Simulation summary

ordered Ge0.75Si0.25 [P21/m] | PET-OMAD-S (machine-learned potential) | volume 22.0 Å³/atom
L12 PdCu3 [Pm-3m] | DFT-PBE | volume 12.8 Å³/atom; vs lab value: volume = 12.56 Å³/atom (diffraction)
In3BP2As2 [Pm] | DFT-PBE | volume 24.0 Å³/atom
CdZnMo2O8 [P2] | PET-OMat-S (machine-learned potential) | volume 12.3 Å³/atom
BaSnZr2O6 [P4/mmm] | DFT-PBE | volume 14.9 Å³/atom
SrBiO3 [P21/c], (001) in-plane biaxial strain of +3% | DFT (r2SCAN) | volume 16.2 Å³/atom; vs lab value: unstrained SrBiO3 (P21/c): volume = 15.38 Å³/atom (diffraction)
MoCr3 [Cmmm], +3% uniaxial deformation along [010] | DFT-PBEsol | volume 12.4 Å³/atom
Fe3Al [Fm-3m], at 10 GPa | DFT-PBEsol | volume 10.8 Å³/atom
Al4NAsSb2 [R3m] | rev-vdW-DF2 | volume 23.2 Å³/atom
ordered Cd0.5Hg0.5Se [P-4m2], (001) in-plane biaxial strain of -4.5% | r2SCAN+rVV10 | volume 28.1 Å³/atom
ordered Mg0.5Zn0.5O [R-3m] | DFT-PBE | volume 9.9 Å³/atom
Ga3NAs2 [P3m1] | DFT-PBEsol | volume 18.8 Å³/atom
GaAl2As3 [Cmcm], at 6 gigapascals | AM05 | volume 20.5 Å³/atom
MgCd2Zn2O5 [C2/m], -1.5% uniaxial deformation along [100] | DFT-PBE | volume 11.5 Å³/atom
GeSi2N4 [Cc], +0.5% uniaxial strain along [010] | GFN1-xTB (tight binding) | volume 10.9 Å³/atom
ordered Sn0.5Si0.5O2 [P2] | PBE+D3 | volume 14.9 Å³/atom
BaBiO2Cl [Cmcm] | r2SCAN+rVV10 | volume 21.5 Å³/atom
Cu2TaN2Br [P-6m2] | DFT-PBEsol | volume 12.9 Å³/atom
karrooite (MgTi2O5) [Cmcm] | DFT-PBE | volume 11.7 Å³/atom; vs lab value: volume = 11.37 Å³/atom (diffraction)
SnBi2P2I2 [R3m], at 6 GPa | PBE+D3(BJ) | volume 25.4 Å³/atom
Li3CaMnN3 [R-3] | PET-OMat-S (machine-learned potential) | volume 10.9 Å³/atom
SiO2 [P6222], +0.5% biaxial strain in the (0001) plane | non-SCC DFTB (tight binding) | volume 13.1 Å³/atom; vs lab value: unstrained SiO2 (P6222): volume = 13.23 Å³/atom (diffraction)
In2NSb [P-4m2] | PET-OMAD-S (machine-learned potential) | volume 23.6 Å³/atom
A15 Nb3Si [Pm-3n], at 4 GPa | DFT-PBE | volume 16.3 Å³/atom; vs lab value: Nb3Si (Pm-3m) at ambient pressure: volume = 18.79 Å³/atom (diffraction)
ordered Cd0.5Hg0.5S [P-4m2] | Stillinger-Weber (force field) | volume 25.0 Å³/atom
TiO2 [Fd-3m] | DFT-PBEsol | volume 24.2 Å³/atom; vs lab value: TiO2 (P42/mnm): volume = 10.40 Å³/atom (diffraction)
TiMoS4 [P-6m2], (0001) in-plane biaxial strain of -1.5% | PBE+D3(BJ) | volume 17.3 Å³/atom
CsCaI2Br [Pmmm], (001) in-plane biaxial strain of -1% | DFT (LDA) | volume 36.8 Å³/atom
Ta3SbO10 [Pm], +0.75% uniaxial strain along [010] | PET-OMat-S+D3(BJ) (machine-learned potential) | volume 14.1 Å³/atom
K2Li2TeSe3 [P3m1], at 0.5 gigapascals | DFT-PBE | volume 29.0 Å³/atom
Sc3InN4 [R-3m], -3% biaxial strain in the (0001) plane | DFT-PBEsol | volume 11.0 Å³/atom
Sr3HfTi2O9 [P4/mmm], (110) in-plane biaxial strain of +1.6% | MACE-MPA-0+D3(BJ) (machine-learned potential) | volume 13.0 Å³/atom